{"formula": "ScInAl6N8", "sg": "P3m1", "case": "Sc(In)^{0} center, 64-atom host supercell", "xc": "LDA", "calculated widest gap near the Fermi level [eV]": 2.236, "calculated gap between filled and empty levels [eV]": 2.236}
{"formula": "NiTeO4", "sg": "P21/c", "xc": "HSE06", "calculated widest gap near the Fermi level [eV]": 2.628, "calculated gap between filled and empty levels [eV]": 2.628, "largest spin moment on one atom [μB]": 1.755}
{"formula": "Na2InRhO4", "sg": "P2/m", "case": "Tl(In) center, 1 out of 4", "xc": "r²SCAN", "calculated widest gap near the Fermi level [eV]": 1.525, "calculated gap between filled and empty levels [eV]": 1.525}
{"formula": "SrCaNF", "sg": "R3m", "xc": "HSE06", "calculated widest gap near the Fermi level [eV]": 2.871, "calculated gap between filled and empty levels [eV]": 2.871}
{"formula": "Cu2FeSiSe4", "sg": "Fmm2", "xc": "HSE06", "calculated widest gap near the Fermi level [eV]": 1.827, "calculated gap between filled and empty levels [eV]": 1.827, "largest spin moment on one atom [μB]": 3.457}
{"formula": "zinc-blende CdS", "sg": "F-43m", "lab value": "band gap = 2.42 eV (sphalerite, 298 K)", "xc": "HLE16", "calculated widest gap near the Fermi level [eV]": 2.592, "calculated gap between filled and empty levels [eV]": 2.592}
{"formula": "CdZn2SeTe2", "sg": "C222", "xc": "GW (G₀W₀@r²SCAN)", "calculated widest gap near the Fermi level [eV]": 0.701, "calculated gap between filled and empty levels [eV]": 0.701}
{"formula": "Cu2InAlS4", "sg": "I-42m", "case": "Zn(Cu) center, 1 out of 8", "xc": "vdW-DF2", "remark": "doubtful: the result may have an error that comes from the set-up or the analysis", "calculated widest gap near the Fermi level [eV]": 0.391}
{"formula": "Pb3SnSeTe3", "sg": "P4mm", "case": "S substituting for Te (next to 6 Pb), 1 in 12", "xc": "HISS", "calculated widest gap near the Fermi level [eV]": 0.375, "calculated gap between filled and empty levels [eV]": 0.375}
{"formula": "Ga6Se5S", "sg": "P3m1", "case": "Hg(Ga) center (site 4 of 6), 1 out of 24", "xc": "r²SCAN+D3(BJ)", "calculated widest gap near the Fermi level [eV]": 1.256, "calculated gap between filled and empty levels [eV]": 0.000}
{"formula": "Al8P3As4Sb", "sg": "Pm", "case": "v(As)^{0} center (site 3 of 4), 64-atom host supercell", "xc": "HISS", "calculated widest gap near the Fermi level [eV]": 0.670, "calculated gap between filled and empty levels [eV]": 0.670, "net spin moment of the cell [μB]": 1, "largest spin moment on one atom [μB]": 0.185}
{"formula": "Se2F", "sg": "P1", "case": "Cl(Se) center (site 4 of 4), 4.17% Cl-doped", "xc": "r²SCAN+D3(BJ)", "calculated widest gap near the Fermi level [eV]": 0.910, "calculated gap between filled and empty levels [eV]": 0.400}
{"formula": "PbCd4S3Se2", "sg": "C2/m", "case": "Cl(Se) center, 1 out of 10", "xc": "HSE06", "remark": "doubtful: the k-points may have missed a band edge, or a crossing of bands", "calculated widest gap near the Fermi level [eV]": 1.189, "calculated gap between filled and empty levels [eV]": 0.000}
{"formula": "MgO", "sg": "Ibam", "case": "As(O) center (site 2 of 3), 1 out of 24", "lab value": "undoped MgO (rock-salt, Fm-3m): band gap = 8.0 eV (approximate value)", "xc": "revTPSS", "calculated widest gap near the Fermi level [eV]": 1.183, "calculated gap between filled and empty levels [eV]": 0.586}
{"formula": "MgZn3O4", "sg": "Cmcm", "case": "v(O)^{0} center (site 1 of 2), 32-atom host supercell", "lab value": "MgZn3O4 (alloy, P63mc): band gap = 3.83 eV (film, optical absorption)", "xc": "vdW-DF-cx", "calculated widest gap near the Fermi level [eV]": 1.994, "calculated gap between filled and empty levels [eV]": 1.994}
{"formula": "NaScP2S6", "sg": "Fdd2", "case": "Zr substituting for Sc, 1 in 4", "xc": "GGA-PBEsol", "calculated widest gap near the Fermi level [eV]": 2.198, "calculated gap between filled and empty levels [eV]": 0.238}
{"formula": "Rb4KI5", "sg": "Immm", "case": "K(i)^{0} center, 30-atom host supercell", "xc": "GGA-PBEsol", "calculated widest gap near the Fermi level [eV]": 3.668, "calculated gap between filled and empty levels [eV]": 0.000}
{"formula": "Mg2CuTeO6", "sg": "P1", "case": "neutral O vacancy (site 1 of 6), 30-atom cell", "xc": "PBEsol0", "remark": "doubtful", "calculated widest gap near the Fermi level [eV]": 2.991}
{"formula": "Hf2Zr2S5Se3", "sg": "P3m1", "xc": "revM06", "calculated widest gap near the Fermi level [eV]": 2.923, "calculated gap between filled and empty levels [eV]": 2.923}
{"formula": "YWN3", "sg": "R3c", "xc": "optB88-vdW", "calculated widest gap near the Fermi level [eV]": 1.661, "calculated gap between filled and empty levels [eV]": 1.661}
{"formula": "Ag2CdGeS4", "sg": "Pna21", "case": "Pb(Ge) center, 1 out of 4", "lab value": "undoped Ag2CdGeS4 (orthorhombic, Pna2_1, Pna21): band gap = 2.32 eV", "xc": "HSE06", "calculated widest gap near the Fermi level [eV]": 1.465, "calculated gap between filled and empty levels [eV]": 1.465}
{"formula": "clinopyroxene MgGeO3", "case": "P(O) center (site 2 of 3), 1 out of 24", "lab value": "undoped MgGeO3 (Pbca): optical gap = 5.68 eV (polycrystal, 295 K, diffuse reflectance)", "xc": "TASK", "remark": "doubtful", "calculated widest gap near the Fermi level [eV]": 1.241}
{"formula": "M-type LuTaO4", "case": "Te(Ta) center, 1 out of 4", "xc": "DD-RSH-CAM", "remark": "doubtful", "calculated widest gap near the Fermi level [eV]": 2.523}
{"formula": "Hf2Zr2SSe7", "sg": "P3m1", "case": "As(Se) center (site 2 of 7), 1 out of 28", "xc": "HSE06+D3(BJ)", "calculated widest gap near the Fermi level [eV]": 0.790, "calculated gap between filled and empty levels [eV]": 0.000}